Simulation summary

r2SCAN+D3(BJ) gives MgGeP2O8 (space group C2/m) (+2% uniaxial strain along [001]) a static dielectric constant of 9. DFT (LDA) gives Fe<sub>5</sub>Hf (space group #216) (at 2.5 GPa) a magnetic moment of 1.4 μB/atom. rMS-RPBEl predicts that MgRh3In2 (space group P-3m1) (remark: doubtful: it includes the strain energy of another functional's geometry) has a formation energy of -0.5 eV/atom. DFT (r2SCAN) gives Ga4Te3Se3 (space group P1) (at 6 GPa) a volume of 25 Å³/atom. DFT (r2SCAN) predicts that MoTa<sub>2</sub>Nb<sub>3</sub> (space group #38) has a volume of 18 Å³/atom. PBEsol+DMFT gives Ru<sub>2</sub>ZrSi (space group #225) (-1% uniaxial strain along [001]) a largest lasting moment of a d shell in the paramagnet of 0.049 μB and a largest instantaneous moment of a d shell of 1.435 μB. optB88-vdW gives Ba2SrCa3As6 (space group R32) a formation energy of -1.2 eV/atom. DFT (r2SCAN) gives Cd<sub>2</sub>Sr<sub>3</sub>BaSb<sub>4</sub> (space group #8) a hole mass (harmonic mean over directions) of 0.259 m_e, a highest zone-centre vibration of the computed cell of 144.6 cm⁻¹ and an energy of mixing from Ba2CdSb2 and Sr2CdSb2 in the Cmc21 structure of 16.08 meV/atom. RPA@r2SCAN predicts that WNi<sub>3</sub>B<sub>4</sub> (space group #8) has an energy of mixing from WB and NiB in the Cmcm structure of 79.55 meV/atom. SevenNet-l3i5 (machine-learned potential) predicts that B2 AgY has a volume of 24 Å³/atom. Measurements on it find a volume of 23.70 Å³/atom (diffraction). r2SCAN+D3(BJ)-ATM gives Ga<sub>2</sub>Se<sub>5</sub> (space group #87) a computed band gap of 1.9 eV. DFT-PBEsol gives HgSr<sub>2</sub>O<sub>2</sub>Cl<sub>2</sub> (space group #12) (-1% biaxial strain in the (001) plane) a computed smallest direct gap of 3.889 eV. DFT (LDA) predicts that Ag<sub>3</sub>Rb<sub>3</sub>Sb<sub>2</sub> (space group #166) (remark: doubtful: it includes the strain energy of another functional's geometry) has a formation energy of -0.3 eV/atom. evGW@r2SCAN gives CuScSeTe (space group #166) a computed band gap of 1.9 eV. DFT (r2SCAN) gives rock-salt GaN a volume of 9 Å³/atom. In the lab, GaN (P63mc) shows a volume of 11.52 Å³/atom (diffraction). HSE06+D3(BJ) gives Zn<sub>2</sub>SiGeSe<sub>6</sub> (space group #146) (+1.5% uniaxial strain along [0001]) a lowest optical phonon at the zone centre (negative if imaginary) of 48.11 cm⁻¹. WC predicts that BiY<sub>2</sub>O<sub>2</sub> (space group #139) (+1.2% biaxial strain in the (100) plane) has a density of states within about 0.2 eV of the Fermi level of 0.123 states/eV per atom. r2SCAN+D3(BJ)-ATM gives CdSiN2 (space group I-42d) (at 20 GPa) (remark: without LO-TO splitting) a highest zone-center phonon of 1017 cm-1. PET-OMat-S (machine-learned potential) gives Pb<sub>2</sub>SiGe<sub>2</sub> (space group #8) a bulk modulus of 41 GPa. mTASK gives InGa2AlSb4 (space group I-4) an electron effective mass of 0.06 m_e. vdW-DF2 predicts that KScTe<sub>2</sub> (space group #164) has a volume of 35 Å³/atom. BEEF-vdW gives ZrS<sub>2</sub> (space group #186) (-4.5% biaxial strain in the (0001) plane, other dimensions held) a lowest optical phonon at the zone centre (negative if imaginary) of 16.16 cm⁻¹. revTPSS predicts that Al<sub>2</sub>HgSe<sub>4</sub> (space group #111) has a volume of 26 Å³/atom. Measurements on Al2HgSe4 (I-4) find a volume of 24.99 Å³/atom (diffraction). PET-OMat-S (machine-learned potential) gives MgZnCaBa (space group #216) a volume of 33 Å³/atom.